DFT results

- InAlBi2 in No. 115, biaxial ε∥ = +1.6%, (001) plane: PBE strain energy 2.803 meV/atom, half-trace of the in-plane stress tensor (compression negative) 0.747 GPa
- fluorite-type CoSi2 in Fm-3m, -2% biaxial strain in the (001) plane: GFN1-xTB (tight binding) volume 13.6 Å3/atom [experiment: unstrained CoSi2 (Fm-3m): volume 12.87 Å³/atom (diffraction)]